Within HSE06, Be/Sn co-substituted wurtzite GaN with cation-site fractions of 16.7% Be and 16.7% Sn (fully relaxed, single Ga32Be8Sn8N48 SQS) (remark: this method missed its lab check) is found to have a calculated band gap (counting any defect levels) of 2.3 eV. t-phase (P42/nmc) Hf0.25Zr0.75O2 with an uncompensated O-vacancy concentration of 3.12% of O sites (fully relaxed, single Zr24Hf8O62 SQS) was studied in PBEsol (remark: not checked against measurements), where its calculated band gap (counting any defect levels) equals 1.0 eV. Ca-substituted perovskite SrTiO3 (4 Ca on Sr sites per 8 formula units) (one quasi-random cell, (110) film at 0% biaxial strain, space group Pm) was studied in LDA (remark: not checked against measurements; for one orientation of the dopants), where its calculated band gap equals 2.1 eV. Within HSE06, wurtzite Al0.67Sc0.33N with Si on 2.08% of the cation sites and C on 2.08% of the anion sites (fully relaxed, single Al31Sc16SiCN47 SQS) (remark: this method missed its lab check) is found to have a calculated band gap (counting any defect levels) of 3.7 eV. Within r2SCAN+rVV10, the 180° domain boundary on (11-20) in wurtzite SiC (a-plane (armchair) inversion domain boundary, -4% basal-plane biaxial strain) (remark: not checked against measurements; small changes of the gap are unreliable) is found to have a calculated band gap (of a single domain, on the supercell's k-mesh) of 2.0 eV, a calculated band gap (with the walls, on the supercell's k-mesh) of 2.3 eV, a valence band edge relative to a single domain's of -0.07 eV and a conduction band edge relative to a single domain's of 0.16 eV. Ce-doped t-Hf0.5Zr0.5O2 (P42/nmc, 25% Ce on cation sites) (fully relaxed, single Hf12Zr12Ce8O64 SQS) was studied in r2SCAN+rVV10 (remark: not checked against measurements; the tetragonal cell is distorted, and is tetragonal only on average), where its calculated band gap (counting any defect levels) equals 2.4 eV. Within HSE06 on r2SCAN+rVV10 geometries, Gd-doped wurtzite AlN with Gd on 33.3% of cation sites ((0001) film, εxx = εyy = -1%, single SQS cell (Al32Gd16N48)) (remark: this method missed its lab check; 4f levels left out) is found to have a calculated band gap (counting any defect levels) of 3.7 eV. In the lab, VCl3 (R-3) shows a band gap of 2.08 eV (film, 1 layer, 4.3 K, scanning tunnelling spectroscopy). VCl3 (R-3, #148) was studied in rev-vdW-DF2 (remark: has imaginary modes; open d shells are described poorly without a U; on a k-mesh that can miss the band edges), where its calculated band gap equals 0.0 eV. Within HSE06 on r2SCAN+rVV10 geometries, Pca2₁ HfO2 with Al on 12.5% and Ta on 12.5% of the cation sites (fully relaxed, single Hf24Al4Ta4O64 SQS) (remark: not checked against measurements) is found to have a calculated band gap (counting any defect levels) of 5.3 eV. polar o-HfO2 with 6.25% of the cations replaced by Ce (Hf30Ce2O64 SQS (one configuration), (001) film strained biaxially by -1%, collective polarization reversal, o-t-o path) was studied in HSE06 on r2SCAN+rVV10 geometries, where its calculated band gap (at the transition state) equals 4.2 eV. Within HSE06, Sr-doped tetragonal HfO2 (P42/nmc, 6.25% cation substitution, 3.12% of O sites vacant for charge compensation) with dopants sequentially filling adjacent cation planes perpendicular to the b axis of the polar phase (supercell of Hf30Sr2O62, σij = 0 for all components) (remark: not checked against measurements; the tetragonal cell is distorted, and is tetragonal only on average) is found to have a calculated band gap (counting any defect levels) of 5.6 eV. Ca/Si co-substituted wurtzite GaN with cation-site fractions of 25% Ca and 25% Si (fully relaxed, single Ga24Ca12Si12N48 SQS) was studied in HSE06 on r2SCAN+rVV10 geometries (remark: this method missed its lab check), where its calculated band gap (counting any defect levels) equals 2.6 eV. zb-AlN:Sc with Sc on 4.17% of cation sites (fully relaxed, single Al46Sc2N48 SQS) was studied in HSE06 on r2SCAN+rVV10 geometries (remark: this method missed its lab check), where its calculated band gap (counting any defect levels) equals 4.5 eV. layer-doped Pca21 HfO2 (La cation fraction 6.25%, adjacent cation planes parallel to the ab plane filled in succession, charge compensated by vacancies on 1.56% of the O sublattice) (supercell of Hf30La2O63, σij = 0 for all components) was studied in HSE06 on r2SCAN+rVV10 geometries (remark: not checked against measurements), where its calculated band gap (counting any defect levels) equals 4.8 eV. Within HSE06 on r2SCAN+rVV10 geometries, In-doped wurtzite AlN with In on 8.33% of cation sites ((0001) film, εxx = εyy = +2%, single SQS cell (Al44In4N48)) (remark: this method missed its lab check) is found to have a calculated band gap (counting any defect levels) of 4.5 eV. a bilayer of MoSSe (Se-Mo-S from the bottom) on MoSe2 in AbA CaC stacking (sites lettered from the bottom, anions in capitals, strained to a common lattice) was studied in HSE06 on r2SCAN+rVV10 geometries (remark: not checked against measurements), where its calculated band gap equals 1.7 eV. Ga/Gd co-substituted wurtzite AlN with cation-site fractions of 16.7% Ga and 16.7% Gd (fully relaxed, single Al32Ga8Gd8N48 SQS) was studied in r2SCAN+rVV10 (remark: the same calculation in HSE06 missed its lab check; 4f levels left out), where its calculated band gap (counting any defect levels) equals 3.2 eV. La-doped wurtzite Ga0.75Sc0.25N with La on 12.5% of cation sites (zero stress, single Ga30Sc12La6N48 SQS, homogeneous polarization switching via the nonpolar h-BN-like phase) was studied in HSE06 on r2SCAN+rVV10 geometries, where its calculated band gap (at the transition state) equals 2.3 eV. Within HSE06 on r2SCAN+rVV10 geometries, Mg/Ta co-substituted wurtzite AlN with cation-site fractions of 16.7% Mg and 8.33% Ta ((0001) film, εxx = εyy = 0%, single SQS cell (Al36Mg8Ta4N48)) (remark: this method missed its lab check) is found to have a calculated band gap (counting any defect levels) of 3.2 eV. monoclinic P21/c Hf0.5Zr0.5O2 doped with 18.8% Sn on the cation sites (fully relaxed, single Hf13Zr13Sn6O64 SQS) was studied in HSE06 on r2SCAN+rVV10 geometries (remark: not checked against measurements), where its calculated band gap (counting any defect levels) equals 5.0 eV. Within HSE06 on r2SCAN+rVV10 geometries, Sr-doped wurtzite ZnO with Sr on 8.33% of cation sites (0 GPa, one Zn44Sr4O48 quasirandom supercell, lowest of the unconstrained ferroelectric switching paths found, 48 formula units) is found to have a calculated band gap (at the transition state) of 2.7 eV. Within rev-vdW-DF2 with spin-orbit coupling, an antiparallel ZrS2/GaSe heterobilayer with AbbA CbA stacking (ZrS2 on top) (atomic planes listed from the bottom, A/B/C for anions, layers strained to share one in-plane unit cell) (remark: not checked against measurements) is found to have a calculated band gap of 0.6 eV. Within HSE06 on r2SCAN+rVV10 geometries, antipolar Pbca-ZrO2 with 6.25% of the host cations replaced by titanium (epitaxial constraint: polar phase (111), biaxial strain +3%, orientation of lowest energy for this phase, 1 SQS, Zr30Ti2O64) (remark: not checked against measurements) is found to have a calculated band gap (counting any defect levels) of 4.5 eV. the 16-formula-unit anatase TiO2 cell containing 1 Ba_Ti and 2 F_O (most stable configuration found, cell and ions fully relaxed, P-4m2 symmetry) was studied in PBEsol (remark: not checked against measurements), where its calculated band gap equals 2.1 eV. Ca/Hf co-substituted wurtzite AlN with cation-site fractions of 25% Ca and 25% Hf (fully relaxed, single Al24Ca12Hf12N48 SQS) was studied in PBEsol (remark: the same calculation in HSE06 missed its lab check), where its calculated band gap (counting any defect levels) equals 1.6 eV. Within HSE06, wurtzite AlN with Ca on 16.7% of the cation sites and Ge on 16.7% of the cation sites (stress-free, one quasi-random Al32Ca8Ge8N48 cell) (remark: this method missed its lab check) is found to have a calculated band gap (counting any defect levels) of 3.0 eV. the 180° domain wall on (010) in polar orthorhombic (Pca21) ZrO2 (with the tetragonal pattern kept and the polar layers in register, at -2% biaxial strain across the polar axis) was studied in r2SCAN+rVV10 (remark: not checked against measurements), where its calculated band gap (of a single domain, on the supercell's k-mesh) equals 4.4 eV, its calculated band gap (with the walls, on the supercell's k-mesh) equals 4.3 eV, its valence band edge relative to a single domain's equals 0.07 eV and its conduction band edge relative to a single domain's equals 0.03 eV. NaCl-type GaN with Si on 18.8% of cation sites, compensated by 6.25% cation-site vacancies (fully relaxed, single Ga36Si9N48 SQS) was studied in HSE06 on r2SCAN+rVV10 geometries (remark: this method missed its lab check), where its calculated band gap (counting any defect levels) equals 2.5 eV. Within r2SCAN, polar orthorhombic (Pca21) HfO2 with Y on 6.25% of the cation sites and compensating vacancies on 1.56% of the O sites ((111) film at 0% biaxial strain, one quasi-random Hf30Y2O63 cell) (remark: not checked against measurements) is found to have a calculated band gap (counting any defect levels) of 3.9 eV. Pca2₁ HfO2 with an uncompensated oxygen-vacancy concentration of 1.56% of the O sublattice (+2% biaxially strained (001) film, modeled with a cell of Hf32O63) was studied in HSE06 on r2SCAN+rVV10 geometries (remark: not checked against measurements), where its calculated band gap (counting any defect levels) equals 2.6 eV. ZrO2 with the monoclinic P21/c structure and dual cation substitution by Ga (12.5%) and Ta (12.5%) (fully relaxed, single Zr24Ga4Ta4O64 SQS) was studied in HSE06 (remark: not checked against measurements), where its calculated band gap (counting any defect levels) equals 5.0 eV. Within PBEsol, a rutile cell of 8 TiO2 formula units in which silicon replaces 1 of the titanium atoms ((001) epilayer with +2% biaxial strain, sp. gr. C2) (remark: not checked against measurements) is found to have a calculated band gap of 2.0 eV.